formula, space group, case, expt., theory, computed band gap [eV]
Heusler TiRu₂Ga, -, -, -, DFT-HSE06, 0.0
monoclinic Ti₂ZrMoS₈, #10, constrained to the Ti₂ZrMoSe₈ lattice, -, DFT-HSE06, 0.0
BaSrW2O8, I-4, -, -, DFT-r2SCAN, 4.9
Mn₂AlB₂ MAB phase, #65, biaxially strained by +2.4% in the (100) plane, "unstrained Mn2AlB2 (Cmmm): band gap = 0 eV (metallic, no gap)", HISS, 0.0
orthorhombic NiGe, Pnma, -1.5% uniaxial strain along [001], -, DFT-r2SCAN, 0.0
γ''-NbNi₃, -, biaxially strained by -1.5% in the (001) plane, -, DFT-PBEsol, 0.0
V2Ti2O7, Fd-3m, on the lattice of Al2Ti2O7, -, HSE12s, 3.1
zircon-type BiVO₄, -, -, -, HSEsol, 3.8
tetragonal LuBiO₄, #88, -, -, BEEF-vdW, 0.6
cubic ScPtCuAl, #216, -, -, rVV10, 0.0
orthorhombic HfTiV₂Ge₂, #63, -, -, optPBE-vdW, 0.0
trigonal YScGa₂O₆, #147, -, -, DD-RSH-CAM, 5.9
La3AuGa5, P-62m, -, -, MVS, 0.0
Ni2CuIn4, R-3m, -, -, r2SCAN+rVV10, 0.0
triclinic C₈H₁₄O₆Te₂, #2, -, -, HSE06+D3, 5.0
rhombohedral NaLi₃Au₄Br₈, #166, biaxially strained by +2.4% in the (0001) plane, -, DFT (LDA), 2.5
orthorhombic Mo₁₁Cr, #65, constrained to the V₁₁Cr lattice, -, DFT-r2SCAN, 0.0
orthorhombic Ta₅TiGa₂C₂, #38, -, -, DFT-HSE06, 0.0
Mn2Pt3Pd3, P1, -, -, MS-PBEl, 0.0
cubic TaTi₂, #227, -, -, DFT-PBEsol, 0.0
tetragonal Rh₃Ni₃Ru₂Al₈, #123, "P4/mmm site ordering, fraction of unlike pairs = 67%", -, DFT (LDA), 0.0
monoclinic NbMn₂Te₆, #12, biaxially strained by -0.8% in the (010) plane, -, HSEsol, 0.0
orthorhombic SrMgSi, #62, -, -, DFT-HSE06, 0.4
HfWSi, P-62m, -, -, DFT-r2SCAN, 0.0